Experiment gives unstrained GaAs (F-43m) a volume of 22.59 Å³/atom (diffraction). Calculations on SC16 GaAs (+1% [001] uniaxial strain) with Tersoff (force field) yield an atomic volume of 20.6 Å3/atom. With PET-OMAD-S (machine-learned potential), we obtain for Sc2InY2N5 (C2/m) an atomic volume of 12.7 Å3/atom. With r²SCAN+rVV10, we obtain for InLiTe$_2$ (P$\bar{3}$m1) (-1.5% [11$\bar{2}$0] uniaxial strain) an atomic volume of 26.6 Å3/atom. Calculations on B4PAs2Sb (R3m) (-0.5% biaxial strain in the (11-20) plane) with GFN1-xTB (tight binding) yield an atomic volume of 13.5 Å3/atom.